{"formula": "monoclinic NiWO₄", "xc": "revPBE+D3", "remark": "D3 may have made this false", "formation energy [eV/atom]": -1.56, "measured": "formation enthalpy -1128.8 kJ/mol, or -1.9499 eV/atom (monoclinic, 298 K)"}
{"formula": "Bi₃(TeO₆)(BO₃)", "sg": "P6₃, no. 173", "xc": "vdW-DF3-opt2", "formation energy [eV/atom]": -1.59}
{"formula": "KOH", "sg": "P2₁/c, no. 14", "xc": "BEEF-vdW, with its ensemble's spread", "formation energy [eV/atom]": -1.34, "measured": "KOH (α, P21/m): formation enthalpy -424.72 kJ/mol (298.15 K, solution calorimetry)"}
{"formula": "rock salt SrS", "sg": "Fm-3m, no. 225", "xc": "HSE", "formation energy [eV/atom]": -2.33, "measured": "formation enthalpy -452.3 kJ/mol (298 K)"}
{"formula": "Mn4Nb2O9", "sg": "P-3c1", "xc": "PBE+U", "formation energy [eV/atom]": -2.55}
{"formula": "Tl₃TaS₄", "sg": "I-43m, no. 217", "xc": "optB88-vdW", "formation energy [eV/atom]": -0.77}
{"formula": "B2 ZrCo", "sg": "Pm-3m, no. 221", "xc": "PBE+D3", "formation energy [eV/atom]": -0.32, "measured": "formation enthalpy -71.6 kJ/mol (298 K, direct synthesis calorimetry)"}
{"formula": "BaSn2S5", "sg": "Pccn", "xc": "PBE0", "formation energy [eV/atom]": -0.96}
{"formula": "hexagonal Laves phase NbFe₂", "xc": "HSEsol", "formation energy [eV/atom]": 0.04, "measured": "formation enthalpy -61.4 kJ/mol (C14)"}
{"formula": "CrF₃", "sg": "R-3c, no. 167", "xc": "vdW-DF2", "formation energy [eV/atom]": -2.98, "measured": "formation enthalpy -1147 kJ/mol (298.15 K, critical assessment of measured equilibria)"}
{"formula": "YbVO4", "sg": "I41/amd", "xc": "revPBE+D3", "formation energy [eV/atom]": -2.62}
{"formula": "filled skutterudite PrFe₄P₁₂", "xc": "rVV10", "formation energy [eV/atom]": -0.53}
{"formula": "NaGe₃P₃", "sg": "Pmc2₁, no. 26", "xc": "GGA-PBEsol", "formation energy [eV/atom]": -0.17}
{"formula": "rock salt BaTe", "sg": "Fm-3m, no. 225", "xc": "HSE06+D3", "formation energy [eV/atom]": -2.08, "measured": "formation enthalpy -269.6 kJ/mol"}
{"formula": "LiBa₄Ga₅Se₁₂", "sg": "P-42₁c, no. 114", "xc": "r2SCAN+D4", "formation energy [eV/atom]": -1.44}
{"formula": "pyrochlore Y₂Ti₂O₇", "sg": "Fd-3m, no. 227", "xc": "PBE+D3", "formation energy [eV/atom]": -3.40, "measured": "formation enthalpy -3870 kJ/mol (powder, 298.15 K, oxide melt solution calorimetry)"}